Simulation summary

GGA-PBEsol predicts that SnZn₃TeSe₃ (Pm, #6) has a bulk modulus of 44 GPa.
HSE06+D3(BJ) predicts that MgZnPb₂Br₈ (C2/m, #12) (uniaxially strained by -3% along [010]) has a calculated smallest direct gap of 3.707 eV, an energy relative to the unstrained cell of 3.441 meV/atom and a uniaxial stress, positive in tension of -1.287 GPa.
HSE predicts that Zn₂Ni₃As (R3̄m, #166) (remark: doubtful: the average over energy may be far from the value at the Fermi level itself, and can even change the other way) has a density of states within about 0.2 eV of the Fermi level of 0.398 states/eV per atom.
r2SCAN0 gives Zn4AlGa3P4O4 (P1) a calculated band gap of 3.02 eV.
PET-OMat-S (machine-learned potential) gives In₃AlSb₄ (I4̄2m, #121) a lowest optical phonon at the zone centre (negative if imaginary) of 40.27 cm⁻¹, a mean lattice thermal conductivity at 300 K of 9.372 W/(m K), a lattice thermal conductivity across the c axis at 300 K of 9.550 W/(m K), a lattice thermal conductivity along the c axis at 300 K of 9.016 W/(m K) and a mean lattice thermal conductivity at 300 K with a single isotope of each element of 9.413 W/(m K).
PBE0-1/3 gives LuAgF₄ (P4/mmm, #123) a calculated smallest direct gap of 6.359 eV and a median energy of the optical transitions of 16.06 eV.
HSE predicts that Cs₂MgH₄ (I4/mmm, #139) (uniaxially strained by -1.6% along [100]) has a calculated smallest direct gap of 4.252 eV, an energy relative to the unstrained cell of 0.514 meV/atom and a uniaxial stress, positive in tension of -0.524 GPa.
GGA-PBEsol predicts that MgCdSSe (Pmm2, #25) ((010) biaxial strain, ε = +1.6%) (remark: without LO-TO splitting) has a highest zone-center phonon frequency of 318 cm-1.
GGA-PBEsol gives TaMo5 (C2/m) a volume of 15.7 Å³/atom.
HSE gives Sn₄CGe₃ (Amm2, #38) a density of states within about 0.2 eV of the Fermi level of 0.188 states/eV per atom.
GGA-PBEsol gives BaGa₆ (P4/mmm, #123) (remark: without LO-TO splitting) a highest zone-center phonon frequency of 249 cm-1.
GGA-PBEsol gives ZnInAlSe₄ (I4̄, #82) a mean electron effective mass of 0.15 m_e.
GGA-PBEsol gives YMgB₄ (P6/mmm, #191) (superlattice with 2/2 periodicity) a formation energy of -0.35 eV/atom.
MACE-MPA-0 (machine-learned potential) gives InPOS3 (P1) a bulk modulus of 18 GPa.
HSE gives K₂PtSe₂ (Immm, #71) (under +2.25% shear between [100] and [010]) a calculated smallest direct gap of 2.606 eV.
r²SCAN predicts that orthorhombic osmium diboride (at 3 gigapascals) has a phonon-limited resistivity at 300 K of 25.0 μΩ cm. Experimentally, OsB2 (orthorhombic, Pmmn) at ambient pressure has a resistivity of 36 μΩ cm (ceramic, 300 K, four-probe ac resistivity).